Simulation summary

Compound	Symmetry	System	Functional	Result	lab value
Mn<sub>4</sub>TaTi<sub>3</sub>	Fmmm, #69	-	SevenNet-0 (machine-learned potential)	V/N 13.6 Å3/atom	-
Pd<sub>2</sub>FeMn<sub>3</sub>	P4/mmm, #123	-	WC	net magnetic moment μ 1.86 μB per atom	-
ordered Al<sub>0.5</sub>Ga<sub>1.5</sub>O<sub>3</sub>	R3, #146	biaxial ε<sub>∥</sub> = +2%, (0001) plane	CHGNet 0.3.0 (machine-learned potential)	V/N 9.9 Å3/atom	-
Sr<sub>3</sub>GeO	Pnma, #62	-	LDA	V/N 24.3 Å3/atom	volume 25.73 Å³/atom (diffraction)